Simulation summary

Ge2SnN4 in Cc by PBEsol => electron effective mass m* 0.15 m₀
GeTiO4 in P-421m by GLLB-SC (remark: doubtful: the differences between the cells may be largely numerical noise or rounding) => electron effective mass m* 1.94 m₀
Cs<sub>2</sub>Sn<sub>2</sub>Cl<sub>3</sub>Br<sub>3</sub> in Pmm2, #25, -2.4% biaxial strain in the (001) plane by r2SCAN => electron effective mass m* 0.20 m₀
MgZnSc<sub>4</sub>O<sub>8</sub> in F-43m, #216 by PBE => electron effective mass m* 0.55 m₀
Hf<sub>3</sub>ZrO<sub>8</sub> in Pmm2, #25 by PBEsol (remark: doubtful: the result may have an error that comes from the set-up or the analysis) => electron effective mass m* 0.95 m₀
ZrSiC2 in P63mc by PBEsol => electron effective mass m* 0.21 m₀
SrAu2S4 in I41/a by PBEsol => electron effective mass m* 0.99 m₀
WMoSe<sub>4</sub> in P-6m2, #187, +1% biaxial strain in the (0001) plane by LDA (remark: doubtful) => electron effective mass m* 0.72 m₀
InSe, 2D sheet, -1.5% biaxial strain in its plane by PBEsol => electron effective mass m* 0.18 m₀
ScGaInAlO<sub>6</sub> in Cm, #8, -0.8% uniaxial strain along [010] by PBE => electron effective mass m* 0.35 m₀
alpha-BaSnP<sub>2</sub>O<sub>8</sub>, +2.4% uniaxial strain along [001] by PBE => electron effective mass m* 0.70 m₀
ZrTiO<sub>4</sub> in P-4m2, #115 by PBE (remark: doubtful) => electron effective mass m* 1.04 m₀
Li<sub>2</sub>TaNbO<sub>6</sub> in R-3, #148, at 8 GPa by PBE => electron effective mass m* 0.64 m₀
HfGeTe<sub>4</sub> in Cmc2<sub>1</sub>, #36, +1.5% biaxial strain in the (010) plane, other dimensions held by PBE+D3(BJ) (remark: doubtful: the gap is so narrow that the bands may be inverted) => electron effective mass m* 0.28 m₀
MoSe<sub>2</sub>, 2D sheet, +2.4% uniaxial strain in its plane, at right angles to a shortest lattice vector by PBE => electron effective mass m* 0.52 m₀
Ba<sub>2</sub>ScNbO<sub>6</sub> in P4/mmm, #123, +2% uniaxial strain along [110] by revTPSS (remark: doubtful) => electron effective mass m* 0.42 m₀
SrPbZr<sub>2</sub>O<sub>6</sub> in I4mm, #107, on the lattice of SrPbTi2O6 by PBE => electron effective mass m* 0.38 m₀
W<sub>3</sub>MoS<sub>7</sub>Te, 2D sheet, +1.2% biaxial strain in its plane by PBE => electron effective mass m* 0.36 m₀
Ba<sub>3</sub>SrNb<sub>2</sub>O<sub>9</sub> in P6<sub>3</sub>/mmc, #194, -0.75% uniaxial strain along [1-100] by PBEsol (remark: doubtful) => electron effective mass m* 1.59 m₀
AlNbO<sub>4</sub> in Imm2, #44, +2% biaxial strain in the (001) plane by GLLB-SC => electron effective mass m* 1.75 m₀
antimonselite (Sb<sub>2</sub>Se<sub>3</sub>), +2% biaxial strain in the (100) plane by PBE+D3(BJ) => electron effective mass m* 0.28 m₀ [observed: unstrained Sb2Se3 (Pnma): electron mass 2.2 m_e]
ScGe<sub>2</sub>SbS<sub>5</sub>, 2D sheet by PBE (remark: doubtful: the result may have an error that comes from the set-up or the analysis) => electron effective mass m* 1.22 m₀
antifluorite Mg<sub>2</sub>Ge, at 3 GPa by GLLB-SC => electron effective mass m* 0.24 m₀ [observed: Mg2Ge (Fm-3m) at ambient pressure: electron mass 0.18 m_e (quoted in a review)]
Ge<sub>8</sub>S<sub>2</sub>Se<sub>5</sub>Te in Pm, #6, +1% uniaxial strain along [100] by r2SCAN (remark: doubtful: the result may have an error that comes from the set-up or the analysis) => electron effective mass m* 0.28 m₀
half-Heusler LiCdP in F-43m by r2SCAN+rVV10 => electron effective mass m* 0.11 m₀
K<sub>6</sub>TaNbSe<sub>8</sub> in R3, #146 by PBE => electron effective mass m* 1.15 m₀
CsRbClI in P4mm, #99, -1.2% biaxial strain in the (001) plane by optB88-vdW => electron effective mass m* 0.38 m₀
CsKTeCl6 in F-43m, -1% uniaxial strain along [110] by PBE (remark: doubtful) => electron effective mass m* 0.67 m₀
Sr3Ga2O5Cl2 in I4/mmm by r2SCAN+D3(BJ) => electron effective mass m* 0.35 m₀
SnHfO<sub>2</sub>S in P4/mmm, #123 by PBEsol => electron effective mass m* 0.12 m₀
cubic spinel CdIn<sub>2</sub>O<sub>4</sub> by r2SCAN => electron effective mass m* 0.19 m₀
HgSiO<sub>3</sub> in R32, #155 by r2SCAN+D3(BJ) => electron effective mass m* 0.20 m₀